Simulation summary

At the SevenNet-l3i5 (machine-learned potential) level, Sr2HfSnO6 (P4/m) shows a Hill-averaged shear modulus GH of 89.67 GPa, an E_VRH of 224.7 GPa, a C11 of 245.1 GPa, a C12 of 94.27 GPa, a C13 of 95.05 GPa and a C33 of 312.0 GPa.

According to PET-OMat-S (machine-learned potential), InAlN2 (P3m1) (+2.25% uniaxial strain along [1-100]) has a total energy per atom referenced to zero strain of 4.388 meV atom⁻¹ and a uniaxial stress σ (positive in tension) of 4.715 GPa.

At the GFN1-xTB (tight binding) level, Pb6SSe3Te2 (Pm) (-3% uniaxial strain parallel to [001]) shows a V/N of 26.9 Å³ per atom.

At the PBEsol level, CdCu3O4 (Pm-3m) shows a V/N of 10.3 Å³ per atom.

At the optB86b-vdW level, ReRu (Pm-3m) shows a DOS within ~0.2 eV of EF of 1.770 states/eV per atom, a Fermi velocity averaged over the Fermi surface of 3.893 10⁵ m/s, a spin polarisation near the Fermi level of 5.53 % and a maximum local spin moment of 0.244 μB.

According to PET-OMAD-S (machine-learned potential), TaNb4P5 (P-6m2) has a V/N of 15.5 Å³ per atom.

According to rSCAN, SnGeSi2O8 (Pmmm) (+0.8% uniaxial strain parallel to [010]) has a mh* (harmonic average over directions) of 1.451 m0, a total energy per atom referenced to zero strain of 0.814 meV atom⁻¹ and a uniaxial stress σ (positive in tension) of 3.999 GPa.

At the LDA level, gallium monophosphide (R-3m) (at 12 gigapascals) (remark: without LO-TO splitting) shows a highest-frequency Γ mode without LO–TO splitting of 526 cm-1. In the lab, GaP (F-43m) at ambient pressure shows a highest zone-centre phonon of 366 cm⁻¹ (300 K, infrared reflectivity).

At the PBEsol level, Ca3AsPO8 (R3m) (+1% uniaxial strain parallel to [11-20]) shows a lattice parameter c of 18.67 Å, a crystal density of 3.763 g/cc, a mean NN distance of 1.774 Å, a min. O–1NN distance of 1.541 Å, a distance from oxygen to the furthest atom in its first coordination sphere of 1.705 Å and a mean strain normal to the load axis of -0.297 %.

According to PBE, GeSiO4 (C2) (+1% biaxial strain in the (010) plane) has a unit cell dimension a of 9.086 Å, a b lattice parameter of 5.085 Å, a lattice parameter c of 8.576 Å, a crystal density of 2.762 g/cc, a mean NN distance of 1.683 Å and a min. O–1NN distance of 1.623 Å.

According to PBE, ordered SnSe1.2Te0.8 (P3m1) has a calculated electronic band gap of 0.00 eV.

According to HSE06@PBE, Al4Te2SeS (P3m1) (lattice parameters set to Ga4Te2SeS values) has a calculated electronic band gap of 1.34 eV.